{"compound": "rhombohedral In3VO7", "space_group": "R3m", "system": "(0001) in-plane biaxial strain of +2%", "method": "DFT-PBEsol", "volume per atom [Å³/atom]": 15.0}
{"compound": "orthorhombic Cd2GeSe4", "space_group": "Ama2", "method": "M06-SX", "computed band gap [eV]": 0.34}
{"compound": "KMgSbBr2Cl4", "space_group": "C2", "method": "hybrid DFT (HSE06)", "ΔH_f [eV per atom]": -1.47}
{"compound": "rock-salt CdO", "system": "+1.5% uniaxial strain parallel to [001]", "method": "DFT (r2SCAN)", "remark": "without LO-TO splitting", "highest phonon wavenumber at q = 0 (without LO–TO splitting) [cm^-1]": 283, "lab value": "unstrained CdO (rocksalt, Fm-3m): highest zone-centre phonon 262 cm⁻¹ (infrared measurements)"}
{"compound": "orthorhombic Fe8Pd3Pt2Ni3", "space_group": "Amm2", "method": "DFT-PBEsol", "volume per atom [Å³/atom]": 12.4}
{"compound": "cubic Sn3MgS4", "space_group": "Pm-3m", "method": "DFT (LDA)", "volume per atom [Å³/atom]": 21.9}
{"compound": "monoclinic Sn2Pb7Si", "space_group": "Cm", "system": "P = 2 GPa", "method": "DFT-PBEsol", "density of states within about 0.2 eV of the Fermi energy [states/eV per atom]": 0.193}
{"compound": "CsLiZrF6", "space_group": "P312", "system": "-3% biaxial strain in the (0001) plane", "method": "revTPSS", "reciprocal of the direction-averaged inverse hole effective mass [m_e]": 2.363}
{"compound": "Li2MgSnS4", "space_group": "I-4", "method": "PET-MAD-S 1.6 (machine-learned potential)", "ΔH_f [eV per atom]": -1.25}
{"compound": "trigonal CoPt", "space_group": "P-3m1", "method": "DFT (LDA)", "remark": "doubtful: it includes the strain energy of another functional's geometry", "ΔH_f [eV per atom]": 0.04, "lab value": "CoPt (P4/mmm): formation enthalpy -26.8 kJ/mol (ordered)"}
{"compound": "tetragonal HfRu2NiGe2", "space_group": "P-4m2", "method": "MACE-MPA-0 (machine-learned potential)", "elastic tensor component C11 [GPa]": 193.4, "elastic tensor component C12 [GPa]": 182.5, "elastic tensor component C13 [GPa]": 101.6, "elastic tensor component C33 [GPa]": 331.2, "elastic tensor component C44 [GPa]": -4.16}
{"compound": "trigonal HfZr2Se6", "space_group": "P-31m", "system": "P-31m-ordered, unlike-pair fraction 33%", "method": "r2SCAN0", "remark": "doubtful: it includes the strain energy of another functional's geometry", "energy relative to the P-31m ordering with 67% unlike pairs [meV per atom]": 0.212}
{"compound": "monoclinic C2H6Zn", "space_group": "P21/c", "system": "lattice fixed to that of C2H6Hg", "method": "DD-r2SCANH", "computed E_g (direct) [eV]": 7.273}
{"compound": "rhombohedral KScC2O6", "space_group": "R-3", "method": "MACE-MPA-0+D3(BJ) (machine-learned potential)", "volume per atom [Å³/atom]": 12.9}
{"compound": "rhombohedral InSbSe2", "space_group": "R-3m", "method": "PET-OMat-S (machine-learned potential)", "frequency of the lowest Γ-point optical mode (negative values denote imaginary frequencies) [cm^-1]": 37.65}
{"compound": "tetragonal WPd3Cu2", "space_group": "P4/mmm", "system": "(001) in-plane biaxial strain of -2%", "method": "EAM (force field)", "elastic strain energy [meV per atom]": 4.507, "average in-plane stress (σ_xx + σ_yy)/2 (tensile > 0) [GPa]": -2.661}